TiSiO4 (titanium orthosilicate) (C2221), on the lattice of GeSiO4 by optB88-vdW (remark: doubtful) → hole mass (harmonic mean over directions) 2.886 m_e
MgTi4O8 (R-3m), -1.6% biaxial strain in the (0001) plane by GFN1-xTB (tight binding) → density of states within about 0.4 eV of the Fermi level 0.726 states/eV per atom
B1 scandium(III) nitride, +1.6% biaxial strain in the (001) plane by PBEsol → density of states within about 0.2 eV of the Fermi level 0.029 states/eV per atom, energy relative to the unstrained cell 7.765 meV/atom, mean in-plane stress, positive in tension 6.931 GPa
Co3LaB (Pm-3m) by PBE → magnetic moment 0.11 μB per atom
Au5Cu3Sn8 (P-3m1) by PBEsol → density of states within about 0.4 eV of the Fermi level 0.348 states/eV per atom
MgZnGe2O6 (R3), on the lattice of MgZnSn2O6 by HSE06 → theoretical band gap 3.46 eV
Al4Te2SeS (P3m1), -1.6% biaxial strain in the (0001) plane by PBE+D3(BJ) → lowest optical phonon at the zone centre (negative if imaginary) 22.63 cm⁻¹
Mg4GaSb (R-3m) by PET-MAD-S 1.6 (machine-learned potential) → bulk modulus 46 GPa
Al2B3As5 (R3m) by PBEsol → density 4.460 g/cm³, mean distance to the nearest neighbour 2.147 Å, lattice constant a 3.609 Å, lattice constant c 45.66 Å, mean distance from the As site to its first shell of neighbours 2.145 Å
BaPbCrNbO6 (F-43m) by PBE → volume 13.1 Å³ per atom
FeCoNi2 (R-3m), -1.5% biaxial strain in the (0001) plane by r2SCAN → density of states within about 0.2 eV of the Fermi level 0.847 states/eV per atom, mean Fermi velocity 3.711 10⁵ m/s, spin polarisation near the Fermi level -69.52 %, largest spin moment on one atom 2.742 μB
L10 PdFe by PET-OMat-S (machine-learned potential) → bulk modulus 141 GPa
PtPb (P63/mmc) by PBE → density of states within about 0.2 eV of the Fermi level 0.527 states/eV per atom, Drude plasma energy (mean over directions) 6.395 eV, Drude plasma energy (in the basal plane) 6.904 eV, Drude plasma energy (along c) 5.228 eV, resistivity times mean free path, ρλ (mean over directions) 10.32 10⁻¹⁶ Ω m², resistivity times mean free path, ρλ (in the basal plane) 9.186 10⁻¹⁶ Ω m²
rock-salt sodium fluoride (Fm-3m) by SCAN → volume 12.1 Å³ per atom; vs experiment: volume 12.49 Å³/atom (341 K, diffraction)
Sc3GaN4 (P4/mmm) by r2SCAN → theoretical band gap 0.64 eV
cubic caesium lead bromide, at 3 GPa by GW (G0W0 from PBE) → theoretical band gap 1.85 eV
MnFe2Pd4Pt5 (Pmm2) by TPSS → theoretical band gap 0.00 eV
CsCl-type InRh, on the lattice of ZrRh by PBE → density of states within about 0.2 eV of the Fermi level 0.599 states/eV per atom, mean Fermi velocity 3.901 10⁵ m/s
Mo2SeTe3 (P-6m2), -3% biaxial strain in the (0001) plane by LDA (remark: doubtful: the gap is so narrow that the bands may be crossed or inverted) → theoretical band gap 0.13 eV
Sn5Si7 (P3m1) by GFN1-xTB (tight binding) → volume 26.1 Å³ per atom
Pb3C2Ge (I-4m2) by PBEsol (remark: doubtful: it includes the strain energy of another functional's geometry) → formation energy 1.19 eV per atom
SnGeSi (Imm2), +1.6% biaxial strain in the (100) plane by CHGNet 0.3.0 (machine-learned potential) (remark: doubtful: it relaxed to a cell whose proportions differ from the given one's by over 8%) → energy relative to the unstrained cell 1.991 meV/atom, mean in-plane stress, positive in tension 1.030 GPa
AlBAs2 (R3m), on the lattice of GaBAs2 by LDA (remark: without LO-TO splitting) → highest zone-center phonon 653 cm⁻¹
β-niobium subnitride (P-31m), -2.4% biaxial strain in the (0001) plane by LDA → energy relative to the unstrained cell 23.24 meV/atom, mean in-plane stress, positive in tension -12.23 GPa
Ga4NPAs2 (C2) by GFN1-xTB (tight binding) → volume 20.3 Å³ per atom
MnNiP2S6 (C2), -2.4% biaxial strain in the (001) plane by LDA (remark: doubtful: the gap is so narrow that the bands may be crossed or inverted) → theoretical band gap 0.05 eV
spinel iron thiochromite (Fd-3m), at 2.5 GPa by PBE → largest spin moment on one atom 2.882 μB; vs experiment: FeCr2S4 (Fd-3m) at ambient pressure: ordered moment 4.2 μB (powder, for Fe, neutron diffraction)
PbGe2SiO8 (P3m1) by AM05 → theoretical band gap 0.62 eV
trirutile-type lithium hexafluorotitanate, -4.5% biaxial strain in the (001) plane, other dimensions held by PBEsol → lowest optical phonon at the zone centre (negative if imaginary) 18.41 cm⁻¹
HfZrS3Se, sheet by LDA → electron affinity 5.53 eV
C (carbon) (R-3m), -0.5% uniaxial strain along [11-20] by rVV10 (remark: without LO-TO splitting) → highest zone-center phonon 1579 cm⁻¹; vs experiment: unstrained C (diamond, Fd-3m): highest zone-centre phonon 1332 cm⁻¹ (single crystal, Raman)
InGa3Se2S2 (P3m1), +2% uniaxial strain along [11-20] by PBE+D3(BJ) → lattice constant a 3.751 Å, lattice constant c 15.87 Å, density 4.630 g/cm³, mean distance to the nearest neighbour 2.463 Å, shortest distance from In to its first shell of neighbours 2.600 Å, longest distance from In to its first shell of neighbours 2.615 Å